r2SCAN+D3(BJ) run on indium monoselenide in C2/m finished: density = 5.480 g/cc, avg. NN distance r_NN = 2.651 Å, lattice parameter a = 17.37 Å, length of lattice vector b = 4.014 Å, lattice parameter c = 10.27 Å, conventional-cell β = 100.1 deg; vs experiment: InSe (phase not stated): density 5.55 g/cm³
HSE run on AlGaIn2Sb3P in Cm finished: direction-averaged hole mass m_h (harmonic mean) = 0.120 mₑ
HSE run on Sc2LaNSe2 in P-3m1 finished: lowest optical phonon frequency at Γ (imaginary shown as negative) = 96.42 cm^-1
vdW-DF3-opt2 run on Si3GeSn2 in P3m1 finished: cell volume per atom = 25.5 Å³ per atom
vdW-DF-cx run on AuScSe2 in R-3m finished: cell volume per atom = 25.4 Å³ per atom
GGA-PBEsol run on Cd4ZnS2Se3 in R3m, +1% biaxial strain in the (0001) plane finished: E_strain = 1.425 meV atom⁻¹, average in-plane normal stress (+ tensile, − compressive) = 0.888 GPa
HSE run on Al3InSb2As2 in Cm, +1.6% biaxial strain in the (010) plane finished: computed energy gap = 0.43 eV
HSE12s run on NbMn4Pb in F-43m (remark: without LO-TO splitting) finished: highest Γ-point phonon frequency = 332 cm^-1
HSE run on ZnHgS2 in Cm (remark: without LO-TO splitting) finished: highest Γ-point phonon frequency = 318 cm^-1
DFT-LDA run on Pt2Ti2SiGe in P-4m2 finished: cell volume per atom = 16.6 Å³ per atom
GGA-PBEsol run on Al5Ag2 in C2/m finished: elastic-constant Debye temperature T_D = 316.8 K
MACE-MPA-0 (machine-learned potential) run on SnInTlZnP4 in I-4 finished: heat of formation = -0.10 eV/atom
GGA-PBEsol run on SnInAg4 in Amm2 finished: DOS near E_F (about ±0.4 eV) = 0.249 states/eV per atom, highest zone-center phonon frequency of the computed cell = 154.4 cm^-1, mixing energy relative to Ag2In and Ag2Sn in the Cmcm structure = -6.789 meV atom⁻¹
r²SCAN run on Ca4Sn2TeSe5 in C2/m (remark: without LO-TO splitting) finished: highest Γ-point phonon frequency = 245 cm^-1
r²SCAN run on BaSrCdSb2 in Cmc21 finished: computed lowest direct band-gap energy E_dir = 0.968 eV
r2SCANh run on ZrHfS4 in P2/m finished: computed energy gap = 1.74 eV
HSE run on Fe2NiGa in F-43m (remark: doubtful: the run may have ended in a false, metastable or unconverged electronic or spin state; without LO-TO splitting) finished: highest Γ-point phonon frequency = 275 cm^-1
DFT-LDA run on Al4GaP2As3 in I-4m2, -0.75% uniaxial strain along [110] finished: cell volume per atom = 21.3 Å³ per atom
HISS run on SnZn6Y2 in P-3m1 finished: DOS near E_F (about ±0.2 eV) = 0.493 states/eV per atom
HSE06+D3(BJ) run on monoclinic As2Se3 in P21/c, -1% uniaxial strain along [001] finished: computed energy gap = 1.68 eV; vs experiment: As2Se3 (P21/c): band gap 1.99 eV (an indirect gap, at 10 K, by electroabsorption, on a single crystal)
HSE run on ZnCoZr in Cmcm finished: DOS near E_F (about ±0.2 eV) = 0.413 states/eV per atom
rVV10 run on BClBrI in P2_1/m, at 1 GPa finished: cell volume per atom = 28.7 Å³ per atom
DFT-LDA run on Al4ScN5 in I4/m finished: computed energy gap = 2.17 eV; vs experiment: Al0.8Sc0.2N (alloy, P63mc): band gap 5.0 eV (film, absorption edge from spectroscopic ellipsometry)
r²SCAN run on Y2S2Se in Immm, +6.75% shear strain between [010] and [100] finished: lowest optical phonon frequency at Γ (imaginary shown as negative) = 65.50 cm^-1